Simulation summary

r²SCAN+U+rVV10 gives CuCdF4 (space group I4/mcm) a mean atomic volume of 12.0 Å^3/atom. When it is measured, the volume is 12.21 Å³/atom (293 K, diffraction).
r²SCAN gives a (010)-oriented surface of Be1 Cd1 S2 (space group #33) an E_surf of 0.47 J/m².